DFT results

compound	symmetry	system	expt.	method	remark	theoretical minimum vertical band gap [eV]
ScPS4 (scandium thiophosphate)	#2	ultrathin sheet, 1 layer	-	DFT-LDA	-	1.933
K3BAs2	#15	(110)-oriented surface, 12.6 Å film	-	r2SCAN+D3(BJ)-ATM+SOC	-	1.768
Zr3Sn2Se8	#12	(110)-oriented surface, 13.3 Å film	-	DFT (PBEsol)	-	0.526
CaO (calcium oxide)	#194	(0001)-oriented surface, 9.5 Å film	bulk CaO (phase not stated): smallest direct gap 6.88 eV (2 K, at X)	hybrid DFT (HSE06)	-	4.282
InLiK2As2	#64	(110)-oriented surface, 4.9 Å film	-	DFT (PBEsol)	-	0.714
Na2K3RbAs2	#156	(11-20)-oriented surface, 10.6 Å film	-	HISS	-	0.793
rutile hafnium oxide	#136	(001)-oriented surface, 9.6 Å film	bulk HfO2 (phase not stated): smallest direct gap 5.9 eV	DFT-LDA	-	3.909
PbLi2Na2Sb2	#166	(0001)-oriented surface, 8.4 Å film	-	DFT (r2SCAN)	-	1.151
Al3AsSb2	I-4m2	(100) surface, 6.4 Å film	-	HISS	-	1.088
TlLu2F7	#65	(100)-oriented surface, 13.7 Å film	-	HISS	-	7.119
ZnInPS	R3m	(11-20) surface, 8.0 Å film	-	hybrid DFT (HSE06)	-	2.578
Pb3S2Se	Immm	(100) surface, 8.4 Å film	-	DFT (PBEsol)	-	1.231
Na3BrI2	#139	(110)-oriented surface, 15.7 Å film	-	r2SCAN+D3(BJ)	-	4.573
SnPbK2As2	#156	(11-20)-oriented surface, 8.4 Å film	-	HISS+SOC	-	1.218
MgSO4 (magnesium sulfate)	#82	-	-	hybrid DFT (HSE06)	-	7.417
Li3Cs2I5	#12	(010)-oriented surface, 9.3 Å film	-	DFT (r2SCAN)	-	4.497
PbSnO3	C2/m	(100) surface, 12.6 Å film	bulk PbSnO3 (Fd-3m): band gap 2.8 eV (powder, UV-vis diffuse reflectance)	hybrid DFT (HSE06)	-	3.184
ZnCsAs	#187	(11-20)-oriented surface, 4.2 Å film	-	hybrid DFT (HSE06)	-	1.777
AgSbS2 (silver antimony sulfide)	#62	(010)-oriented surface, 9.6 Å film	bulk AgSbS2 (miargyrite, monoclinic, Cc): band gap 1.72 eV (powder, diffuse reflectance spectroscopy)	HSEsol+SOC	-	2.276
Cu2O3	Fdd2	(110) surface, 14.9 Å film	-	mBEEF	doubtful: the gap is so narrow that the bands may be crossed or inverted	0.115
BaMgBiH	P3m1	(11-20) surface, 7.2 Å film	-	HISS	-	2.073
Zr2HfS6	#164	(11-20)-oriented surface, 9.4 Å film	-	DFT (r2SCAN)	-	0.819
BaKSb	#194	-	-	DFT (r2SCAN)	-	0.932
MgPb3S3Se	Cm	(010) surface, 8.2 Å film	-	hybrid DFT (HSE06)	-	2.266